1. AsGeP in P1: r2SCAN+SOC spin-orbit-induced spin splitting in the valence band 16 meV, spin-orbit-induced spin splitting in the conduction band 34 meV
2. EuGdMg2 in P4/mmm: DFT-r2SCAN resistivity–mean free path product along the worst axis 33.5 ×10⁻¹⁶ Ω m²
3. Sr3Cu4Al2 in C2/m: DFT-r2SCAN volume-specific absorption cross-section σ_abs/V of a small sphere in H₂O (400–700 nm) 35 μm²/μm³, volume-specific absorption cross-section σ_abs/V of a small sphere in H₂O (700–1350 nm) 4.9 μm²/μm³
4. Ag5F12Mg3 in P-62m: DFT-r2SCAN Bader partial charge averaged over Ag sites 0.89 e, Bader partial charge averaged over Mg sites 1.79 e, Bader partial charge averaged over F sites -0.82 e
5. chromium tetraphosphide (CrP4) in C2/m: DFT-r2SCAN bulk elastic modulus 101 GPa; vs experiment: CrP4 (C2/c): bulk modulus = 132.3 GPa (powder, X-ray diffraction in a diamond anvil cell)
6. RhSe6Cl3 in R-3c: r2SCAN+rVV10 E_form -0.4 eV per atom
7. Ho5Ir4Si10 in P4/mbm: DFT-r2SCAN E_form -1.0 eV per atom
8. Ca3InZn2 in Cmmm: DFT-r2SCAN ε1 at 633 nm -4.1, optical dielectric constant (imaginary part, 633 nm) 11